| Crystal | Space group | Functional | Remark | Bulk modulus divided by modulus of rigidity | vl [km/s] | Speed of sound (transverse waves) [km/s] | Average sound speed v_avg [km/s] | Debye temperature θD [K] | Minimal lattice thermal conductivity (k_min) [W/(m·K)] | measured |
|---|---|---|---|---|---|---|---|---|---|---|
| copper germanide (Cu2Ge) | P4/nmm | r²SCAN | metallic, and in good metals electrons carry most of the heat | 4.42 | 4.42 | 1.84 | 2.08 | 260 | 0.79 | - |
| Pt8Ge | I4/mmm | r²SCAN | metallic, and in good metals electrons carry most of the heat | 5.34 | 4.01 | 1.55 | 1.76 | 211 | 0.64 | - |
| calcium ruthenium oxide (Ca4RuO6) | R-3c | r²SCAN | - | 2.00 | 6.83 | 3.74 | 4.17 | 532 | 1.5 | - |
| SrPdGe2Si | I4mm | r²SCAN | metallic, and in good metals electrons carry most of the heat | 2.38 | 4.66 | 2.42 | 2.70 | 297 | 0.72 | - |
| intermetallic Pt5Zn4Al | P4/mmm | r²SCAN | metallic, and in good metals electrons carry most of the heat | 2.63 | 4.48 | 2.25 | 2.53 | 311 | 0.85 | - |
| scandium iron germanide (Sc3Fe2Ge4) | P-1 | r²SCAN | metallic, and in good metals electrons carry most of the heat | 1.70 | 5.53 | 3.18 | 3.53 | 407 | 0.99 | - |
| manganese vanadium fluoride (MnVF4) | P21/c | r2SCAN+U | - | 3.28 | 5.97 | 2.78 | 3.13 | 398 | 1.2 | - |
| intermetallic PrPt | Cmcm | r²SCAN | metallic, and in good metals electrons carry most of the heat | 3.24 | 3.48 | 1.63 | 1.83 | 187 | 0.44 | - |
| SrCrIrP2 | I-4m2 | r²SCAN | metallic, and in good metals electrons carry most of the heat | 2.05 | 4.56 | 2.48 | 2.77 | 311 | 0.76 | - |
| Ba2Ti6O11N2 | Cm | r²SCAN | - | 1.98 | 7.16 | 3.94 | 4.39 | 558 | 1.5 | - |
| antiperovskite La3AlC | - | r²SCAN | metallic, and in good metals electrons carry most of the heat | 1.56 | 4.49 | 2.64 | 2.93 | 285 | 0.58 | - |
| type-II clathrate Ge | Fd-3m | r²SCAN | - | 1.43 | 5.09 | 3.06 | 3.39 | 340 | 0.71 | Ge (cubic, Fd-3m): longitudinal speed of sound = 5.295 km/s (0 K), transverse speed of sound = 3.207 km/s (0 K); Ge (diamond structure, Fd-3m): Debye temperature = 370 K (approximate value) |
| TaNb12Sb3 | Pmmm | r²SCAN | metallic, and in good metals electrons carry most of the heat | 2.08 | 5.61 | 3.04 | 3.39 | 382 | 0.93 | - |
| intermetallic Mg4RhIn3 | P4/mmm | r²SCAN | metallic, and in good metals electrons carry most of the heat | 2.87 | 3.90 | 1.90 | 2.14 | 232 | 0.57 | - |
| Ba5AuP2O | Cmc21 | r2SCAN+rVV10 | metallic, and in good metals electrons carry most of the heat | 2.82 | 2.96 | 1.45 | 1.63 | 155 | 0.33 | - |
| nickel iridium germanide (NiIrGe2) | Pmn21 | r²SCAN | metallic, and in good metals electrons carry most of the heat | 1.98 | 5.02 | 2.76 | 3.07 | 374 | 0.98 | - |
| intermetallic Sr4PtAu3 | Pmm2 | r²SCAN | metallic, and in good metals electrons carry most of the heat | 2.18 | 3.01 | 1.61 | 1.79 | 174 | 0.37 | - |
| intermetallic Zr5TiZn4 | P4/mmm | r²SCAN | metallic, and in good metals electrons carry most of the heat | 2.61 | 4.93 | 2.48 | 2.78 | 311 | 0.78 | - |
| barium copper nickel fluoride (Ba2Cu2NiF12) | P-1 | r2SCAN+U | - | 2.10 | 4.42 | 2.38 | 2.66 | 335 | 0.92 | - |
| Ge3AsP2 | C2/m | r2SCAN+rVV10 | - | 1.32 | 3.93 | 2.41 | 2.66 | 282 | 0.62 | - |
| intermetallic Co4Al11 | P-1 | r²SCAN | metallic, and in good metals electrons carry most of the heat | 1.99 | 7.25 | 3.98 | 4.43 | 555 | 1.5 | - |
| magnesium cadmium selenide (MgCdSe2) | Cm | r2SCAN+rVV10 | - | 3.32 | 4.03 | 1.87 | 2.10 | 208 | 0.48 | - |
| intermetallic Pd6GaBi | P4/mmm | r²SCAN | metallic, and in good metals electrons carry most of the heat | 3.28 | 4.32 | 2.01 | 2.27 | 268 | 0.73 | - |
| lanthanum ruthenium boride (La2Ru5B4) | Fmmm | r²SCAN | metallic, and in good metals electrons carry most of the heat | 2.54 | 5.61 | 2.85 | 3.20 | 391 | 1.1 | Debye temperature = 369 K (Sr2Rh5B4-type orthorhombic, ceramic, calorimetric, heat capacity) |
| Ba2ZnScSe5 | Cmc21 | r2SCAN+rVV10 | metallic, and in good metals electrons carry most of the heat | 2.48 | 3.51 | 1.80 | 2.01 | 198 | 0.43 | - |
| AuGeTeO6 | C2/c | r²SCAN | - | 2.49 | 4.85 | 2.48 | 2.78 | 359 | 1.0 | - |
| intermetallic NbRh5Zn2 | I4/mmm | r²SCAN | metallic, and in good metals electrons carry most of the heat | 2.06 | 5.84 | 3.17 | 3.54 | 438 | 1.2 | - |
| intermetallic Ca2MgPt2Sn3 | Cm | r²SCAN | metallic, and in good metals electrons carry most of the heat | 1.96 | 3.97 | 2.19 | 2.44 | 257 | 0.58 | - |
| V6CS2 | C2/m | r²SCAN | metallic, and in good metals electrons carry most of the heat | 1.85 | 7.83 | 4.38 | 4.88 | 638 | 1.8 | - |
| C13H17BO3 | P-1 | r2SCAN+rVV10 | - | 2.39 | 3.24 | 1.68 | 1.88 | 269 | 0.85 | - |
| thallium cyanamide | P-1 | r2SCAN+rVV10 | - | 1.83 | 2.15 | 1.21 | 1.34 | 148 | 0.35 | - |
| Ni3Mn(PO4)4 | Pm | r2SCAN+U | - | 1.22 | 6.23 | 3.90 | 4.30 | 583 | 1.6 | - |